{"compound": "Rh2InSn2", "space_group": "P-3m1", "method": "r²SCAN", "calculated band-gap energy [eV]": 0.0}
{"compound": "CaO", "space_group": "P6_3/mmc, #194", "expt.": "CaO (Fm-3m): band gap 7.0 eV", "method": "GW (G0W0 from r2SCAN)", "calculated band-gap energy [eV]": 5.3}
{"compound": "Sr5Te2S3", "space_group": "R-3m", "method": "HSE06", "calculated band-gap energy [eV]": 2.4}
{"compound": "GaAlN2", "space_group": "Pmc21", "method": "HSE06", "calculated band-gap energy [eV]": 4.4}
{"compound": "Li2MgSe2SiTe2", "space_group": "P1, #1", "method": "HSE06", "calculated band-gap energy [eV]": 3.0}
{"compound": "B2HfO6Sr", "space_group": "R-3, #148", "method": "HSE06", "calculated band-gap energy [eV]": 7.1}
{"compound": "B2Bi24O39", "space_group": "R3, #146", "method": "HSE06", "calculated band-gap energy [eV]": 3.4}
{"compound": "Bi2Mg3O6", "space_group": "C2/m, #12", "method": "DD-RSH-CAM with spin-orbit coupling", "calculated band-gap energy [eV]": 5.2}